Calculated properties

At the HSE level, the (010) surface of Al2B2N3As in Cm (6.6 Å film) shows a computed smallest direct gap of 1.784 eV.
According to HISS, the monoclinic CdLiRbS₂ (0 1 0) surface in C2/m (film thickness 8.4 Å) has a computed smallest direct gap of 3.229 eV.
According to HSE, a (1 1 0)-oriented surface of cotunnite (PbCl₂) (film thickness 7.2 Å) has a computed smallest direct gap of 4.457 eV. Experimentally, bulk PbCl2 (orthorhombic, Pnma) has a band gap of 4.86 eV (5 K, from n=1 and n=2 excitons, assumed hydrogenic, exciton series).
At the HISS+SOC level, the orthorhombic HgSe (1 0 0) surface in Pmmn (film thickness 6.5 Å) shows a computed smallest direct gap of 1.690 eV. As measured, bulk HgSe (F-43m) has a band gap of 0.0 eV (zero-gap material).
At the HSEsol level, the (100) surface of CaHfS3 in Pnma (7.0 Å film) shows a computed smallest direct gap of 2.892 eV.
At the r²SCAN level, trigonal Cd₂RaP₂ in P-3m1 shows a computed smallest direct gap of 0.945 eV.
According to HSE06+D3(BJ), a 2D sheet of monoclinic Mo₃W₂S₂Se₈ in Cm (1-layer) has a computed smallest direct gap of 1.965 eV and a directionally averaged hole effective mass (harmonic mean) of 0.467 mₑ.
At the sX-LDA level, the monoclinic Rb₂HOCl (0 1 0) surface in P2₁/m (film thickness 8.8 Å) shows a computed smallest direct gap of 4.446 eV.
According to HSE, the (10-10) surface of NiAs-type BaO in P63/mmc (9.7 Å film) has a computed smallest direct gap of 1.729 eV. Experiment gives bulk BaO (NaCl type, Fm-3m) a smallest direct gap of 3.98 eV (single crystal, 2 K, direct gap at X point).
At the HSE level, the tetragonal GeSi₃ (1 1 0) surface in I-42d (7.8 Å thick hydrogen-passivated film) shows a computed smallest direct gap of 1.819 eV.
According to LDA, orthorhombic Ge₂SSe in Pmc2₁ has a computed smallest direct gap of 1.030 eV. In the lab, Ge2SSe (alloy, Pnma) shows a smallest direct gap of 1.38 eV (polarised absorption and photoreflectance).
According to r2SCAN+SOC, the hexagonal Au₂Sr₂PAs (11-20) surface in P-6m2 (film thickness 4.4 Å) has a computed smallest direct gap of 0.965 eV.
At the r²SCAN level, the trigonal Bi₂ZnO₆ (11-20) surface in P-31m (film thickness 8.2 Å) shows a computed smallest direct gap of 1.038 eV. When bulk Bi2ZnO6 (trirutile, P42/mnm) is measured, the band gap is 1.53 eV.
At the mBEEF level, the tetragonal Zn₄CdSe₄Te (1 0 0) surface in I-4m2 (film thickness 6.2 Å) shows a computed smallest direct gap of 1.832 eV.
According to HSE, the tetragonal SrBaTe₂ (1 1 0) surface in P4/mmm (film thickness 10.2 Å) has a computed smallest direct gap of 2.498 eV.
According to HSE, the monoclinic AcCN₂F (0 1 0) surface in P2₁/m (film thickness 12.3 Å) has a computed smallest direct gap of 4.604 eV.